How well do first-principles methods describe Yb (Fm-3m)?

C11
- calculated, PET-OMat-S (machine-learned potential): 61.71 GPa
- calculated, r2SCAN: 17.75 GPa
- calculated, PBEsol: 21.69 GPa
- lab: 18.6 GPa (single crystal)

Longitudinal speed of sound
- calculated, r2SCAN: 2.1 km/s
- lab: 1820 m/s, or 1.82 km/s (293 K)
- lab: 1.94 km/s
- lab: 1.8 km/s

Density
- calculated, r2SCAN: 8.18 g/cm³
- lab: 6.97 g/cm³ (fcc, 293 K, X-ray diffraction)